Computed values

crystal; symmetry; case; theory; remark; result; measured
FeAlRh2O6; Cm; -; r2SCAN+U; -; "modulus of rigidity (G) 66 GPa; modulus of elasticity 176 GPa"; -
NiAlSb(110); F-43m, No. 216; ISPIN = 1; DFT-r2SCAN; -; E_vac − EF 4.40 eV; -
Pb7C2; C2/m, No. 12; -; DFT-r2SCAN; -; cell volume per atom 27.0 A^3/atom; -
V3Mn3C; Fd-3m, No. 227; -; DFT-r2SCAN; -; magnetic moment 0.09 μB per atom; -
Tl2MoO6; P2/c, No. 13; -; DFT-r2SCAN; -; calculated minimum direct band gap 1.89 eV; -
CaAs2Se4; Pc, No. 7; -; DFT-r2SCAN; -; "density 4.38 g/cm^3; E_hull (compound itself excluded from the hull) 53 meV/atom; cohesive energy Ec 3.27 eV atom⁻¹"; -
Na3Cd4VS8; P-4, No. 81; -; DFT-r2SCAN; -; cell volume per atom 25.7 A^3/atom; -
Ti3Nb2Fe7; P-3m1, No. 164; double counting: fixed, bands: r2scan, kelvin: 600; r2SCAN+DMFT at 600 K with a fixed double counting; -; proportion of states on the magnetic ions at the poorer edge of the DMFT band gap, defined as 0 if the gap is absent or set by a broad band 0.00 %; -
NiRhAl2; P4/mmm, No. 123; -; DFT-r2SCAN; -; cell volume per atom 12.5 A^3/atom; -
Ba4FeNbO8(102); P2_1/c, No. 14; -; r2SCAN+U; -; surface energy per unit area 0.67 J/m²; -
NiGe; P213; -; DFT-r2SCAN; -; cell volume per atom 12.7 A^3/atom; NiGe (Pnma): volume 13.40 Å³/atom (diffraction)
HgMnS2; Pna2_1, No. 33; -; DFT-r2SCAN; -; "modulus of rigidity (G) 16 GPa; modulus of elasticity 45 GPa"; -
ZnFe2S4; Pmn2_1, No. 31; -; DFT-r2SCAN; -; calculated band-gap energy 1.14 eV; -
Li2Ca9Ni2Pd5N4; Pmm2; -; DFT-r2SCAN; -; "maximum local magnetic moment 0.66 μ_B; magnetisation μ0M 0.00 T; magnitude of the spin polarization at the Fermi level 0.00 %; energy of the lowest non-ferromagnetic order relative to the ferromagnetic state -12 meV per magnetic atom"; -
MoF6·H2O; Cm, No. 8; -; r2SCAN+rVV10; -; formation energy from the elements -2.21 eV atom⁻¹; -
Sr5PtC2S2; C2/m, No. 12; -; DFT-r2SCAN; -; "density 4.25 g/cm^3; E_hull (compound itself excluded from the hull) 39 meV/atom; cohesive energy Ec 4.79 eV atom⁻¹; density of states at the Fermi energy 0.14 per eV per atom"; -
GeMo2O8; C2/m, No. 12; ISPIN = 1; r2SCAN+U; -; formation energy from the elements -1.84 eV atom⁻¹; -
Co3NiSn2; P-3m1, No. 164; -; DFT-r2SCAN; -; formation energy from the elements 0.12 eV atom⁻¹; -
Bi2Po2S; R-3m, No. 166; -; r2SCAN+D4; -; bulk modulus B0 30 GPa; -
Nb2SiO7; C2, No. 5; -; r2SCAN+rVV10; -; "density 4.50 g/cm^3; E_hull (compound itself excluded from the hull) 47 meV/atom; cohesive energy Ec 6.75 eV atom⁻¹"; -
CuSc3O6; P-1, No. 2; -; DFT-r2SCAN; -; cell volume per atom 10.8 A^3/atom; -
AsTe3; Ia-3d, No. 230; -; r2SCAN+rVV10; -; cell volume per atom 28.5 A^3/atom; -
Pt2ScInTe5; P3m1, No. 156; -; r2SCAN+rVV10; -; "density 8.09 g/cm^3; E_hull (compound itself excluded from the hull) 89 meV/atom; cohesive energy Ec 4.16 eV atom⁻¹; density of states at the Fermi energy 0.35 per eV per atom"; -
Rh2VO6; P4_2/mnm, No. 136; -; DFT-r2SCAN; -; cell volume per atom 10.2 A^3/atom; -
CsRuO4(O2)Cl; P1; -; DFT-r2SCAN; the magnetic order is undecided; "maximum local magnetic moment 0.57 μ_B; magnetisation μ0M 0.00 T; energy of the lowest non-ferromagnetic order relative to the ferromagnetic state -5 meV per magnetic atom"; -
Pd8Sb; I4/mmm; (411) surface; DFT-r2SCAN; -; surface energy per unit area 1.48 J/m²; -
Al4As2Se3; Cmc21; -; r2SCAN+rVV10; -; magnetic moment 0.00 μB per atom; -
Sn3Ge5; I4/mmm; -; DFT-r2SCAN; -; calculated band-gap energy 0.00 eV; -
V2OCl4; P4_2/m, No. 84; -; r2SCAN+U+rVV10; -; magnetic moment 0.57 μB per atom; -
Co2VO5; Cc, No. 9; -; r2SCAN+U; -; "density 5.06 g/cm^3; E_hull (compound itself excluded from the hull) 101 meV/atom"; -
palladinite (PdO); -; -; DFT-HSE06; -; formation energy from the elements -0.55 eV atom⁻¹; formation enthalpy -0.5835 eV/atom (298 K)
BaSrZrO4; Pmmn, No. 59; -; DFT-r2SCAN; -; magnetic moment 0.00 μB per atom; -